## hexagonal ZrCo3B2 (space group P6/mmm), uniaxial strain ε = +2% along [11-20]
PBEsol results
c: 2.957 Å
density ρ: 7.934 g/cm3
mean distance to the closest neighbouring atom: 2.161 Å
shortest B nearest-neighbour distance: 2.033 Å
distance from boron to the furthest atom in its first coordination sphere: 2.043 Å
avg. transverse strain εT: -0.613 %
measured: unstrained ZrCo3B2 (P6/mmm): a = 4.863, c = 3.043 Å (diffraction)